First-principles data

PBE+D3(BJ) gives anti-Ruddlesden-Popper Ba4Sb2O [I4/mmm] a volume per atom of 35.4 Å³/atom. Measurements on it find a volume of 33.55 Å³/atom (diffraction).
DFT (PBEsol) gives rhombohedral B<sub>2</sub>NSb [#160] a volume per atom of 11.9 Å³/atom.
r2SCAN meta-GGA gives orthorhombic strontium silver zirconium telluride (SrAg<sub>2</sub>ZrTe<sub>4</sub>) [#35] a volume per atom of 32.1 Å³/atom.
PBE+D3(BJ) predicts that ScBi2SbSe6 [R3m] has a volume per atom of 26.6 Å³/atom.
MACE-MPA-0 (machine-learned potential) predicts that tetragonal barium aluminum tantalate [#123] has a volume per atom of 13.4 Å³/atom.
DFT (PBEsol) predicts that tetragonal ordered Hf<sub>0.5</sub>Ti<sub>0.5</sub>O<sub>2</sub> [#125] (initial Pban structure) has a volume per atom of 10.3 Å³/atom.
PET-OMAD-S (machine-learned potential) predicts that hexagonal palladium monosilicide [#194] has a volume per atom of 15.4 Å³/atom. Experimentally, PdSi (Pnma) has a volume of 14.51 Å³/atom (diffraction).
DFT (PBE) gives 4H-SiC [P63mc] (started as P63mc) a volume per atom of 10.5 Å³/atom. In the lab, SiC (R3m) shows a volume of 10.33 Å³/atom (diffraction).